Within r2SCAN meta-GGA, Zn at the Cu position (site 3 of 3) in trigonal AuCuSn₂ (P3m1) (1 out of 9) (remark: doubtful: it includes the strain energy of another functional's geometry) is found to have a substitution energy E_sub of 0.10 eV. Within r2SCAN meta-GGA, trigonal Ti₃Mo₃Al₂C₄ (P3m1) is found to have a unit-cell parameter a of 3.012 Å and a unit cell dimension c of 18.63 Å. Within DFT-LDA, a (111) slab of cubic nickel (Ni) (Fm3̄m) (4.0 Å thick film) is found to have an average distance from each atom to its closest neighbor of 2.380 Å, a separation of the film's two opposite outermost atomic planes of 1.927 Å and a minimum interatomic distance of 2.380 Å. Within r2SCAN meta-GGA, In at the Cd position (site 2 of 3) in tetragonal BaCd₁₁ (I4₁/amd) (1 out of 22) is found to have a unit-cell parameter a of 12.07 Å, a unit cell dimension c of 7.843 Å, an average distance from the dopant site to its 12 nearest neighbors of 3.256 Å and an atomic volume change ΔΩ/Ω0 of 0.823 %. Within DFT (PBEsol), a (110) slab of cubic zinc telluride (ZnTe) (F4̄3m) (8.7 Å thick film) is found to have a VBM depth below vacuum of 5.27 eV. As measured, it has an ionisation energy of 5.76 eV ((110) face). The (111) surface of vacancy-ordered double perovskite Cs2TeCl6 (Fm-3m) (12.5 Å film) was studied in DFT (PBEsol) (remark: doubtful: it includes the strain energy of another functional's geometry), where its surface energy per unit area equals 0.06 J m-2. Within rev-vdW-DF2, a 2D slab of rhombohedral NiSO (R3m) (1 monolayer) is found to have an average distance from each atom to its closest neighbor of 2.045 Å, a vertical distance between the top and bottom atoms of 2.146 Å and a unit-cell parameter a of 3.067 Å. A neutral vacant S site (next to 3 Nb) in hexagonal NbMoS₄ (P6̄m2) (24-atom supercell) was studied in PBE+D3(BJ), where its average outward displacement of the defect's nearest neighbors equals 0.122 Å and its maximum atomic displacement in the host lattice equals 0.267 Å. Within DFT (PBE), Pt at the Cu position in tetragonal CuHf₂Sb₃ (P4̄m2) (1 out of 4) is found to have a DOS near EF (about ±0.4 eV) of 0.528 states/eV per atom. A neutral vacant Bi site in hexagonal lithium bismuthide (Li₃Bi) (P6₃/mmc) (24-atom supercell) was studied in PBE+D4 (remark: doubtful: the moment doesn't fit the electron count, so bands are partly filled on this k-mesh), where its total spin magnetic moment of the cell equals 0.778 μB and its highest spin magnetic moment among all atomic sites equals 0.119 μB. Within revPBE, a 2D slab of Ta₃Se₄S₂ is found to have a workfunction of 4.68 eV. trigonal HfTaNbC₃(112̄0) (P3m1) (9.5 Å thick film) was studied in DFT (PBEsol), where its workfunction equals 3.82 eV. Within LAK, MgCl2 (Pna21) is found to have a CBM effective mass of 0.44 m_e. Within HSE06@PBE, orthorhombic ordered In₀.₅Al₀.₅N(010) (Pna2₁) (10.0 Å thick film) is found to have a calculated bandgap of 2.37 eV. As measured, In0.5Al0.5N (alloy, wurtzite, P63mc) has an optical gap of 2.56 eV (film, sputtered on sapphire, degenerate n-type 10^20-10^21 cm-3, Burstein-Moss shifted). Within DFT (PBEsol), Al at the Mn position in cubic perovskite potassium manganese fluoride (1 out of 8) is found to have a unit-cell parameter a of 4.171 Å, an average distance from the dopant site to its 6 nearest neighbors of 1.845 Å and an atomic volume change ΔΩ/Ω0 of -0.820 %. Within DFT (PBEsol), Cl at the S position in tetragonal tin disulfide (SnS₂) (I4₁/amd) (1 out of 16) is found to have a substitution energy E_sub of -0.56 eV. The (001) surface of CoIr2 (C2/c) (8.6 Å film) was studied in DFT (PBEsol), where its surface energy per unit area equals 2.55 J m-2. Within DFT (PBE), a (111)-oriented slab of Fe₃Pt (≈11 Å thick, Fe → Ru substitution at the outermost Fe sites) is found to have a workfunction of 5.19 eV. Within HSE06@PBE, Pb substituting for Ge (site 2 of 7) in SiGe (Cm) (1 in 21) is found to have a calculated maximum bandgap in the neighbourhood of the Fermi energy of 0.800 eV and a calculated energy of the lowest unoccupied state relative to the highest occupied state of 0.800 eV. Experimentally, Si0.5Ge0.5 (alloy, amorphous) has an optical gap of 1.45 eV (film, hydrogenated a-Si,Ge:H, about 50 at.% Ge, glow discharge, Tauc plot). Within PBE+D3(BJ), a neutral vacant Cd site in CdCl2-type cadmium bromide (36-atom supercell) is found to have an average outward displacement of the defect's nearest neighbors of 0.012 Å and a maximum atomic displacement in the host lattice of 0.064 Å. A neutral vacant S site (next to 3 Sn) in monoclinic SnGeSSe (Pm) (32-atom supercell) was studied in HSE06@PBE, where its calculated maximum bandgap in the neighbourhood of the Fermi energy equals 0.594 eV and its calculated energy of the lowest unoccupied state relative to the highest occupied state equals 0.594 eV. Within PET-OMat-S (machine-learned potential), In4AlGaN6 (Cm) is found to have a mean atomic volume of 14.3 Å³/atom. Within r2SCAN+rVV10, a 2D slab of orthorhombic ordered W₀.₅Mo₀.₅O₃ (Pmc2₁) (1 monolayer) is found to have a calculated bandgap of 1.45 eV. tetragonal NbRu₂Al(110) (P4/mmm) (8.8 Å thick film) was studied in DFT (PBE), where its surface energy per unit area equals 2.21 J m-2.